First-principles data

At the PET-OMat-S (machine-learned potential) level, YMn3Ga9 (#12) (+3% uniaxial strain along [001], other dimensions held) shows an energy relative to the unstrained cell of 5.388 meV/atom and a uniaxial stress, positive in tension of 3.492 GPa.

At the PET-MAD-S 1.6 (machine-learned potential) level, Nb$_8$Ru (I4/mmm) shows a shear modulus (Hill average) of 40.20 GPa, a Young's modulus (Hill average) of 109.2 GPa, an elastic constant C11 of 194.1 GPa, an elastic constant C12 of 92.83 GPa, an elastic constant C13 of 95.11 GPa and an elastic constant C33 of 206.4 GPa.

According to DFT (PBEsol), V$_2$Bi$_5$O$_{12}$ (C2/m) (ferromagnetic (110) sheets with alternating magnetization) has a volume of 13.9 Å³ per atom.

At the DFT (PBEsol) level, CrHfF$_6$ (R$\bar{3}$) shows a density of 4.302 g/cm³, a mean distance to the nearest neighbour of 1.999 Å, a lattice constant a of 5.725 Å, a lattice constant c of 14.05 Å and a mean distance from the Cr site to its 6 nearest neighbours of 2.068 Å.

According to r2SCAN meta-GGA, GeSiO3 (P2/c) (on the lattice of SnSiO3) has a calculated smallest direct gap of 3.827 eV.

At the SevenNet-0 (machine-learned potential) level, Fe$_3$Pt$_{12}$Cu (P4/mmm) (remark: not the ground state) shows an energy of formation of -0.16 eV per atom.

According to DFT (PBEsol), Ga$_2$Sc$_3$N$_5$ (C2/m) has an energy of formation of -1.28 eV per atom.

At the r2SCAN meta-GGA level, AlNbCN (C2/m) (lattice fixed to that of VNbCN) shows a calculated band gap of 0.00 eV.

According to DFT (PBEsol), Co$_2$Rh$_4$Ni$_5$ (P$\bar{1}$) has a lattice constant a of 4.429 Å, a lattice constant b of 5.659 Å, a lattice constant c of 5.704 Å, a density of 10.63 g/cm³ and a mean distance to the nearest neighbour of 2.477 Å.

According to PET-OMAD-S (machine-learned potential), rock-salt NaCl (Fm$\bar{3}$m) (+1.5% biaxial strain parallel to (110)) has a volume of 22.5 Å³ per atom. As measured, unstrained NaCl (Fm-3m) has a volume of 22.43 Å³/atom (298 K, diffraction).

According to MS-B86bl, TaMoAsP (Imm2) (+1.5% uniaxial strain along [100], other dimensions held) has a density of states within about 0.2 eV of the Fermi level of 0.379 states/eV per atom and a mean Fermi velocity of 4.851 10⁵ m/s.

According to GW (G0W0 from HSE06), Ba$_4$Zn$_2$PNAs$_2$ (Pm) (-1.5% biaxial strain parallel to (001)) has a calculated smallest direct gap of 1.266 eV.

According to BEEF-vdW, C$_{12}$H$_{10}$Se$_2$ (P2$_1$/c) (remark: doubtful: it includes the strain energy of another functional's geometry) has an energy of formation of 0.15 eV per atom.

According to DD-r²SCANH, Zr$_2$SiGeO$_8$ (Pmma) has a calculated smallest direct gap of 3.932 eV.

According to PET-OMat-S+D3(BJ) (machine-learned potential), rhombohedral Lu$_6$MoO$_{12}$ ([0001] axis strained uniaxially by -1%) has a volume of 12.5 Å³ per atom.

At the PET-OMat-S (machine-learned potential) level, PdCo$_6$ (C2/m) (remark: without LO-TO splitting) shows a top optical phonon of 249 cm⁻¹.

According to r2SCAN meta-GGA, TaNb$_3$As$_2$N$_2$ (Cm) (at 3 GPa) has a calculated band gap of 0.00 eV.

According to MACE-MPA-0 (machine-learned potential), Cu$_3$AgCd$_2$Si$_2$Se$_4$Te$_4$ (C2) has an energy of formation of -0.28 eV per atom.

According to DFT (PBEsol), Mg$_6$Pd$_8$PbAs (P2/m) has a density of states within about 0.4 eV of the Fermi level of 0.385 states/eV per atom.

According to DFT-LDA, Bi2Te3 (P21/m) has a calculated smallest direct gap of 0.868 eV. When Bi2Te3 (R-3m) is measured, the smallest direct gap is 0.18 eV.

According to r2SCAN meta-GGA, CuAgAsO$_3$ (Pc) has a volume of 12.8 Å³ per atom.

At the DFT (PBEsol) level, ScRu$_2$As$_2$ (I4/mmm) shows a volume of 16.5 Å³ per atom.

According to rev-vdW-DF2, I-Cu$_2$WS$_4$ has an elastic constant C33 of 26.32 GPa, an elastic constant C44 of 12.12 GPa and a Poisson's ratio (Hill average) of 0.223.

According to TM, VTi5C6 (C2/m) (+1.5% biaxial strain in the (100) plane) has a density of states within about 0.4 eV of the Fermi level of 0.262 states/eV per atom.